Crystal	Symmetry	Case	Functional	Mean atomic volume [Å^3/atom]	measured
CBrN	I4mm	at 4 GPa	PET-OMat-S+D3(BJ) (machine-learned potential)	19.6	-
C10H4F2O2S	Pnma	-	rVV10	11.0	volume 11.22 Å³/atom (120 K, diffraction)